Computed values

CoNi<sub>3</sub>Si<sub>8</sub> (space group Pm-3m) | r²SCAN with the coupling to phonons | Sommerfeld coefficient γ (r2SCAN, SOC-corrected where applicable): 4.40 mJ/(mol K²)
NF<sub>3</sub> (space group P6<sub>3</sub>mc) | BSE on r²SCAN | linear dichroism in F K-edge XAS: 2.83 Mb | BSE core-exciton binding energy of the first F K-edge peak: 8.5 eV
Ta<sub>8</sub>WRe<sub>3</sub>Au<sub>12</sub> (space group P4mm) | r²SCAN | E<sub>f</sub>: -0.13 eV atom⁻¹
BaLa<sub>2</sub>N<sub>6</sub> (space group I4/mmm) | r²SCAN | net spin moment: 0.01 μB/atom
K<sub>2</sub>NaAgAl<sub>4</sub>S<sub>8</sub> (space group P2<sub>1</sub>/c) | r²SCAN+rVV10 | LTC in the direction of easiest heat flow at 300 K from the phonon Boltzmann equation at the r2SCAN level: 0.87 W/m·K
P<sub>4</sub>Se<sub>3</sub> (space group R3m) | r²SCAN+rVV10 | shear modulus: 8 GPa | Young's modulus: 19 GPa
Cs<sub>2</sub>ZnSnTe<sub>4</sub> (space group I-42m) | r²SCAN+rVV10 | K<sub>0</sub>: 20 GPa
AcMg<sub>2</sub>Cd<sub>4</sub> (space group I4/mmm) | r²SCAN | K<sub>0</sub>: 51 GPa
LaY<sub>2</sub>Al<sub>9</sub> (space group R-3m) | phonons alone in r²SCAN, at 300 K | r2SCAN electron mean free path at 300 K, including any spin-orbit correction: 6.8 nm | phonon-limited electrical resistivity at 300 K: 33.32 μΩ cm
La<sub>2</sub>YGa<sub>3</sub>Al<sub>2</sub>O<sub>12</sub> (space group I4<sub>1</sub>/acd), (1 0 0)-oriented surface | r²SCAN | surface formation energy: 1.36 J/m²
KTlSc<sub>3</sub>Te<sub>6</sub> (space group C2), spin-orbit: if heavy | Ziman's formula (on r²SCAN's electron-phonon coupling, with PBEsol's spin-orbit correction) | (1/ρ)(dρ/dT) of the phonon-limited resistivity at 300 K in r2SCAN with any SOC correction: 0.353 % per K
TiWO5 (space group Cm) | r²SCAN+U | shear modulus: 55 GPa | Young's modulus: 146 GPa
Cr12O17S (space group P2/c) | r²SCAN+U | K<sub>0</sub>: 213 GPa
ottemannite Sn<sub>2</sub>S<sub>3</sub>, (1 0 0)-oriented surface | r²SCAN+rVV10 | surface formation energy: 0.33 J/m²
mullite-type BiMn<sub>2</sub>O<sub>5</sub> | r²SCAN+U | volume: 11.7 Å3/atom [experimental value: volume 11.59 Å³/atom (diffraction)]
half-Heusler ZrIrAs (space group F-43m), temperature: 300, bands: hse06, carriers: holes, doping: 19 | phonons at Γ and the response to a field (r²SCAN) | AMSET input static dielectric constant ε<sub>0</sub>: 22.3 | effective phonon energy for polar optical scattering: 27 meV